Calculated properties

DFT (r2SCAN) gives GaPd₂Ac (#62) a formation energy of -0.86 eV/atom.
r2SCAN+rVV10 gives Ni₂Th₂I (#187) a volume of 25.1 Å³/atom.
DFT (r2SCAN) predicts that Ti5Ta2C2N6 (P-1) has a density of 7.55 g/cm³, an energy above competing phases of 67 meV/atom, a cohesive energy of 7.05 eV/atom and a states at Fermi level of 0.23 per eV per atom.
Experiment gives Cd2EuSb2 (P-3m1) a saturation moment per atom of 1.4 μB (trigonal, single crystal, in a saturating field, 2 K, isothermal magnetisation). r2SCAN+rVV10 predicts that Cd₂EuSb₂ (#164) (remark: the magnetic order is undecided) has a net magnetic moment of 1.40 μB/atom.
In the lab, HgCu2GeS4 (I-42m) shows a volume of 19.84 Å³/atom (diffraction). DFT (r2SCAN) predicts that wurtzite-stannite HgCu₂GeS₄ has a volume of 19.9 Å³/atom.
VASP (LAK) predicts that the cation-first junction between In₂PAs and underlying AlGaSb₂ held at +0.25% strain (remark: positive if it keeps its carrier in the second material) has a valence band offset of 0.495 eV and a conduction band offset of -0.491 eV.
r2SCAN+rVV10 predicts that Cs₂SeBr₆ (#225) has a formation energy of -1.11 eV/atom.
r2SCAN+rVV10 gives SrRbCl₃ (#62) a density of 2.84 g/cm³, an energy above competing phases of 33 meV/atom and a cohesive energy of 4.00 eV/atom.
r2SCAN+rVV10 gives Cs2Cu(SH)S (C2/m) a volume of 31.1 Å³/atom.
hybrid DFT (HSE06) predicts that Hf₂N₂Te (#139) has a calculated band gap of 0.17 eV.
DFT (r2SCAN) predicts that Rb2Ge2O3 (I213) has a formation energy of -1.57 eV/atom.
DFT (r2SCAN) gives K2MgCl4 (I4/mmm) a volume of 27.2 Å³/atom.
DFT (r2SCAN) predicts that CuCaSi (#194) has a net magnetic moment of 0.00 μB/atom.
DFT (r2SCAN) gives NiK₂H₄ (#139) a net magnetic moment of 0.00 μB/atom.
DFT (r2SCAN) gives Cd₂HgPd (#225) a formation energy of -0.17 eV/atom.
DFT (r2SCAN) predicts that the (001) surface of ErScOS2 (P4/nmm) (remark: 4f levels left out) has an ionization energy of 5.42 eV.